First-principles data

SCAN gives Si2Sb3AsO14 [P3] (remark: doubtful: it includes the strain energy of another functional's geometry) an energy of mixing from SiSb2O7 and SiAs2O7 in the P63/m structure of 9.878 meV/atom.

DFT-PBEsol predicts that Al substituting for Pt in FePtPdNi [Pmmm] (12.5% Al) has a density of states within about 0.4 eV of the Fermi level of 0.965 states/eV per atom, a spin polarisation near the Fermi level of -56.57 %, a net spin moment of the cell of 34.96 μB and a largest spin moment on one atom of 3.092 μB.

HSE03 gives niobium on the hafnium site (next to 2 N and 4 O) in Hf₃N₂O₃ [Cmcm] (1-in-12 replacement) a calculated widest gap near the Fermi level of 2.432 eV, a calculated gap between filled and empty levels of 1.254 eV, a net spin moment of the cell of 1 μB and a largest spin moment on one atom of 0.459 μB.

DFT-PBE predicts that a neutral hydrogen interstitial in A15 Mo₃Al (32-atom supercell, Mo-rich conditions) has a defect formation energy of 0.45 eV.

DFT-r2SCAN predicts that a neutral nitrogen self-interstitial in ordered Hf₀.₅Ti₀.₅N [P4/mmm] (32-atom supercell, referenced to the pure elements) has a defect formation energy of 2.42 eV.

DFT-PBEsol predicts that the (010) face of Ag₂O₃ [Fdd2] (12.8-Å-thick slab) has a mean distance to the nearest neighbour of 1.970 Å, a distance between the film's outermost nuclei of 11.59 Å and a shortest distance between two atoms of 1.948 Å.

WC predicts that the (001) face of B27 TiSi (7.4-Å-thick slab) (remark: doubtful: it includes the strain energy of another functional's geometry) has a surface energy of 2.76 J/m2.

DFT-PBEsol gives the (100) surface of La2Si3N4O3 [P-421m] (3.9 Å film) a mean distance to the nearest neighbour of 1.799 Å, a distance between the film's outermost nuclei of 2.210 Å and a shortest distance between two atoms of 1.635 Å.

DFT-PBE gives LaTiAl₄ [P6/mmm] a density of states within about 0.2 eV of the Fermi level of 0.582 states/eV per atom.

DFT-r2SCAN gives a neutral lead-site vacancy in Ba₃HfPb₂O₉ [P4/mmm] (30-atom simulation cell) (remark: doubtful) a density of states within about 0.4 eV of the Fermi level of 0.508 states/eV per atom.

vdW-DF-cx gives Nb₄CrN₅ [I4/mmm] (remark: not the ground state) a net moment of 0.27 μB/atom.

DFT-PBE gives TiVO₄ [Cmcm] a volume of 12.4 Å³/atom.

vdW-DF-cx gives a neutral Se-on-Mo antisite in TaMoS2Se2 [P3m1] (24-atom cell, from the pure elements) (remark: doubtful: it includes the strain energy of another functional's geometry) a defect formation energy of 5.03 eV.

DFT-PBEsol predicts that Pr₂SnGe₂ [P4/mbm] has a volume of 23.7 Å³/atom.

DFT-r2SCAN predicts that the (001) surface of diamond cubic Si [Fd-3m] (4.1 Å film, hydrogen-capped) has an electron affinity of 3.34 eV.

LAK predicts that a neutral sulfur-site vacancy (next to 2 Bi and 1 Sb) in a sheet of BiSb₃S₃Te₃ (20-atom simulation cell) has a calculated widest gap near the Fermi level of 0.842 eV and a calculated gap between filled and empty levels of 0.842 eV.

DFT-PBE predicts that gallium on the silicon site (site 2 of 2) in V₃MoCo₄Si₄ [P4̄3m] (12.5% Ga substitution) has a lattice constant a of 5.461 Å, a mean distance from the doped site to its 4 nearest neighbours of 2.417 Å and a change in volume per atom of 0.615 %.

DFT-PBE predicts that GaAl2N3 [P3m1] has a calculated widest gap near the Fermi level of 2.953 eV and a calculated gap between filled and empty levels of 2.953 eV. In experiments on GaAl2N3 (alloy, P63mc), the band gap is 4.87 eV (film, optical transmittance and reflectance).

PBE+D3 gives Cu3AlIn2O6 [C2/m] a mean electron mass of 0.54 m_e.

DFT-PBE gives ordered Sn₀.₂₅Ge₀.₅Si₀.₂₅O₂ [Imm2] a hole mass (harmonic mean over directions) of 1.356 m_e.

DFT-PBE gives ordered CdS₀.₆Te₀.₄ [I4̄m2] an energy of formation of -0.54 eV/atom.

DFT-PBE predicts that the (112̄0) face of ordered Ta₀.₅Nb₀.₅N [P6̄m2] (5.9-Å-thick slab) (remark: doubtful: it includes the strain energy of another functional's geometry) has a surface energy of 3.12 J/m2.

DFT-HSE06 gives a neutral lithium interstitial in tetragonal PbTiO₃ (30-atom simulation cell) a calculated widest gap near the Fermi level of 2.595 eV and a calculated gap between filled and empty levels of 0.000 eV.

DFT-r2SCAN predicts that a neutral boron-site vacancy (site 4 of 4) in B₆N₅P [R3] (48-atom simulation cell) has a mean outward shift of the defect site's first shell of neighbours of 0.294 Å and a largest shift of a host atom of 0.318 Å.

revTPSS gives the (001) face of gamma-LiAlO₂ (7.8-Å-thick slab) an electron affinity of 2.34 eV.

rev-vdW-DF2 gives Ge substituting for Si in Y5Si3 [P63/mcm] (1 in 12) (remark: doubtful: it includes the strain energy of another functional's geometry) a substitution energy of -0.30 eV.

DFT-PBE predicts that TiIrO₄ [Cmmm] has a lattice constant a of 6.480 Å, a lattice constant b of 6.529 Å, a lattice constant c of 3.086 Å, a density of 7.734 g/cm³, a mean distance to the nearest neighbour of 1.989 Å and a shortest distance between two atoms of 1.984 Å.

DFT-PBEsol predicts that the (110) surface of SrCaSbI [P4/mmm] (16.5 Å film) has an ionization energy of 3.46 eV.

rev-vdW-DF2 gives Ta4NbVN6 [P-6] (remark: doubtful: it includes the strain energy of another functional's geometry) an energy of mixing from Ta2VN3 and Ta2NbN3 in the P-6 structure of -0.515 meV/atom.

HSEsol gives the (0001) face of geikielite (MgTiO₃) [R3̄] (14.0-Å-thick slab) a calculated band gap of 3.74 eV. As measured, bulk MgTiO3 (geikielite, R-3) has a band gap of 3.7 eV.

DFT-PBE gives a neutral Si vacancy in Si2N2O [Cmc21] (30-atom cell, from the pure elements) (remark: doubtful: it includes the strain energy of another functional's geometry) a defect formation energy of 12.45 eV.

DFT-r2SCAN predicts that boron on the carbon site (next to 3 Ti and 3 Zr) in ZrTi₂C₃ [P3̄m1] (1-in-12 replacement) has a lattice constant a of 3.173 Å, a lattice constant c of 7.725 Å, a mean distance from the doped site to its 6 nearest neighbours of 2.293 Å and a change in volume per atom of 0.918 %.